formula; symmetry; case; method; remark; theoretical optical bandgap (Eg^opt) [eV]; lab value
T′-neodymium copper oxide; I4/mmm; single point on the r2SCAN geometry; r2SCAN with independent particles and HSE06's gap, where absorption reaches 1 per μm; "by direct transitions alone, 0.79 eV above the indirect gap; 4f levels left out"; 3.13; -
InAlP2; I-42d; on the r2SCAN structure; r2SCAN with independent particles and HSE06's gap, where absorption reaches 1 per μm; -; 2.75; Al0.5In0.5P (alloy, F-43m): smallest direct gap = 2.61 eV (film, 6e+17 carriers per cm³, p-type cladding layer in laser structure, photoreflectance)
celestine (strontium sulphate); -; single point on the r2SCAN geometry; r2SCAN with independent particles and HSE06's gap, where absorption reaches 1 per μm; by direct transitions alone, 0.78 eV above the indirect gap; 8.87; -
CsCdInTe3; C2/c; structure from r2SCAN with the rVV10 vdW correction; G0W0 and the Wannier-Mott model, for the lowest exciton, which may be dark or indirect; with the binding by the Wannier–Mott model; 2.53; band gap = 1.78 eV (monoclinic)
marcasite-type ruthenium diphosphide; -; single point on the r2SCAN geometry; G0W0 and the Wannier-Mott model, for the lowest exciton, which may be dark or indirect; estimated for the indirect exciton, with the direct one at 1.36 eV, and with the binding by the Wannier–Mott model; 0.93; optical gap = 1.0 eV (ceramic, 298 K, approximate, sintered, diffuse reflectance)
Ag2In2GeSe6; Cc; structure from r2SCAN with the rVV10 vdW correction; G0W0 and the Wannier-Mott model, for the lowest exciton, which may be dark or indirect; with the binding by the Wannier–Mott model; 1.46; band gap = 1.62 eV (100 K, optical absorption edge)
thallium bismuth ditelluride (TlBiTe2); R-3m; structure from r2SCAN with the rVV10 vdW correction; G0W0 and the Wannier-Mott model, for the lowest exciton, which may be dark or indirect; with the binding by the Wannier–Mott model; 0.78; -
diamond-cubic germanium; -; single point on the r2SCAN geometry; G0W0 and the Wannier-Mott model, for the lowest exciton, which may be dark or indirect; with the binding by the Wannier–Mott model; 0.77; -
NaAsSe2; Pbca; structure from r2SCAN with the rVV10 vdW correction; G0W0 and the Wannier-Mott model, for the lowest exciton, which may be dark or indirect; with the binding by the Wannier–Mott model; 1.90; NaAsSe2 (Pc): band gap = 1.75 eV (powder, optical absorption edge)
NaInTe2; I4/mcm; structure from r2SCAN with the rVV10 vdW correction; r2SCAN+rVV10 with independent particles and HSE06's gap, where absorption reaches 1 per μm; by direct transitions alone, 1.00 eV above the indirect gap; 2.35; -
Cs2MgSn3Se8; P2_12_12_1; structure from r2SCAN with the rVV10 vdW correction; r2SCAN+rVV10 with independent particles and HSE06's gap, where absorption reaches 1 per μm; -; 2.25; band gap = 1.92 eV (orthorhombic)
CaTa2O6; Pnma; on the r2SCAN structure; r2SCAN with independent particles and r2SCAN's gap, where absorption reaches 1 per μm; -; 4.26; CaTa2O6 (phase not stated): band gap = 4.0 eV
Pb4V2O4(Se2O5)(SeO3)4; Fdd2; on the r2SCAN structure; r2SCAN with independent particles and HSE06's gap, where absorption reaches 1 per μm; -; 3.67; -
MgGa2S4; C2/c; on the r2SCAN structure; r2SCAN with independent particles and r2SCAN's gap, where absorption reaches 1 per μm; -; 2.90; -
alpha-aluminum(III) oxide; -; single point on the r2SCAN geometry; G0W0 and the Bethe-Salpeter equation, for the lowest exciton, which may be dark or indirect; -; 9.16; band gap = 8.7 eV (α, single crystal)
palladium monoselenide (PdSe); P4_2/mbc; single point on the r2SCAN geometry; G0W0 and the Wannier-Mott model, for the lowest exciton, which may be dark or indirect; estimated for the indirect exciton, with the direct one at 0.79 eV, and with the binding by the Wannier–Mott model; 0.69; PdSe (B34, P42/m): band gap = 0.2 eV (polycrystal, thermal gap, n-type)